Computed values

Calculations on rhombohedral Sc<sub>2</sub>ZnSnO<sub>6</sub> (R3) (+1% [0001] uniaxial strain) with DFT-HSE06 yield a theoretical band gap of 4.82 eV. With r²SCANh, we obtain for CdCu2GeSeS3 (P1) a theoretical band gap of 1.38 eV. Calculations on trigonal CsGeSbBr<sub>6</sub> (P312) with PBEsol+D3(BJ) yield a theoretical band gap of 2.60 eV. Calculations on cubic SnSe<sub>2</sub> (Pa-3) with HISS (remark: doubtful) yield a theoretical band gap of 0.54 eV. Experimentally, SnSe2 (P-3m1) has a band gap of 1.2 eV (300 K, optical absorption). Calculations on monoclinic Ca<sub>2</sub>Zn<sub>2</sub>SeS<sub>3</sub> (C2) with DSH yield a theoretical band gap of 3.87 eV. With HISS, we obtain for tetragonal CuBS<sub>2</sub> (I-42d) (-0.5% [110] uniaxial strain) a theoretical band gap of 3.26 eV. As measured, CuBS2 (I-42d) has an optical gap of 3.61 eV (at an unstated temperature, by diffuse reflectance, on a powder). With DFT-HSE06, we obtain for AuAl (P6/mmm) a theoretical band gap of 0.00 eV. As measured, AuAl (phase not stated) has a band gap of 0 eV (metallic, no gap). With DFT-PBEsol, we obtain for tetragonal Al<sub>3</sub>As<sub>2</sub>Sb (I-4m2) a theoretical band gap of 1.09 eV.